Computed values

Calculations on VMnCsF$_6$ (P312) with MACE-MPA-0 (machine-learned potential) yield a volume of 21 Å³/atom.
Calculations on In$_4$SeS (Amm2) (+1% biaxial strain in the (001) plane) with HSE06 yield a volume of 26 Å³/atom.
Calculations on VTi$_3$C$_2$P$_2$ (P$\bar{6}$m2) (P-6m2 order with 15% unlike pairs) with PBEsol yield a volume of 12 Å³/atom.
Calculations on NbNaS$_2$ (P$\bar{6}$m2) with MACE-MPA-0 (machine-learned potential) yield a volume of 18 Å³/atom. When NbNaS2 (P63/mmc) is measured, the volume is 17.81 Å³/atom (diffraction).
Calculations on CV$_2$ (P$\bar{3}$m1) (+1.2% uniaxial strain along [0001]) with PBEsol yield a volume of 11 Å³/atom. In experiments on unstrained CV2 (Pbcn), the volume is 10.99 Å³/atom (diffraction).
With r2SCAN, we obtain for PtIrBaO$_6$ (P312) (-0.5% biaxial strain in the (0001) plane) a volume of 15 Å³/atom.
With HSE06, we obtain for L12 TiIr3 (Pm-3m) (at 8 GPa) a volume of 14 Å³/atom. When TiIr3 (Pm-3m) at ambient pressure is measured, the volume is 14.36 Å³/atom (diffraction).
Calculations on Ni8Ge (I4/mmm) with r2SCAN yield a volume of 11 Å³/atom.
Calculations on Cu7Ag2 (P-31m) with EAM (force field) yield a volume of 13 Å³/atom.
With PET-OMat-S (machine-learned potential), we obtain for chalcopyrite zinc germanium arsenide (I$\bar{4}$2d) a volume of 24 Å³/atom. When it is measured, the volume is 22.40 Å³/atom (diffraction).
With SevenNet-l3i5+D3(BJ) (machine-learned potential), we obtain for SnS2O6 (P-3m1) a volume of 15 Å³/atom.
Calculations on Al$_4$In$_2$PSb$_5$ (Cm) with PBEsol yield a volume of 29 Å³/atom.
With PBEsol, we obtain for Al$_6$In$_2$N$_4$Sb$_3$As (Cm) a volume of 20 Å³/atom.
With r2SCAN, we obtain for AlSiSbN$_4$ (R3) a volume of 17 Å³/atom.
Calculations on TiHf$_3$S$_8$ (R$\bar{3}$m) with BEEF-vdW yield a volume of 24 Å³/atom.
Calculations on GaPt$_6$Sc (P4/mmm) with SevenNet-l3i5 (machine-learned potential) yield a volume of 16 Å³/atom.
With MACE-MPA-0 (machine-learned potential), we obtain for Ta3WB3 (R3m) (+0.75% uniaxial strain along [0001]) a volume of 13 Å³/atom.
With rVV10, we obtain for HfPt$_2$Ge$_2$ (I4/mmm) (remark: doubtful: it relaxed to a cell whose proportions differ from the given one's by over 8%) a volume of 19 Å³/atom.
With PET-OMat-S (machine-learned potential), we obtain for VMo2 (P21/m) a volume of 15 Å³/atom.
Calculations on Rh$_2$Ta (Cmmm) with PET-MAD-S 1.6 (machine-learned potential) yield a volume of 15 Å³/atom.
With PBEsol, we obtain for ZnCdTe$_2$ (P$\bar{4}$m2) (+1% uniaxial strain along [110]) a volume of 31 Å³/atom.
With r2SCAN+rVV10, we obtain for SiC$_2$N$_4$ (Pn$\bar{3}$m) (+1.2% biaxial strain in the (111) plane) a volume of 21 Å³/atom.
Calculations on AlIn$_3$P$_3$As (P3m1) (-0.75% biaxial strain in the (0001) plane) with GFN1-xTB (tight binding) yield a volume of 25 Å³/atom.
Calculations on InCu$_3$CaS$_4$ (Ama2) with PET-OMat-S (machine-learned potential) yield a volume of 20 Å³/atom.
Calculations on Y4Si5Ge (C2/m) with PET-MAD-S 1.6 (machine-learned potential) yield a volume of 21 Å³/atom.
Calculations on In2AlP2Sb (P-3m1) with r2SCAN yield a volume of 21 Å³/atom.
With HSE03+SOC, we obtain for ZnRu$_3$Hf$_4$ (P4/mmm) a volume of 17 Å³/atom.
With PBEsol, we obtain for UBa$_2$Na$_2$O$_2$S$_4$ (P$\bar{1}$) (+4.5% biaxial strain in the (001) plane) a volume of 24 Å³/atom. When unstrained UBa2Na2O2S4 (P-1) is measured, the volume is 22.92 Å³/atom (100 K, diffraction).
Calculations on Zr$_3$NbSe$_5$Te$_3$ (P3m1) with BEEF-vdW yield a volume of 29 Å³/atom.
With BLYP, we obtain for SnPb$_3$Se$_2$Te$_2$ (P4/mmm) (-1.5% uniaxial strain along [110]) a volume of 35 Å³/atom.
Calculations on Al$_2$Mg$_3$S$_6$ (R3) with PET-OMAD-S (machine-learned potential) yield a volume of 23 Å³/atom.
Calculations on Ga$_2$ZnPt$_4$La (R$\bar{3}$m) with PET-OMat-S (machine-learned potential) yield a volume of 18 Å³/atom.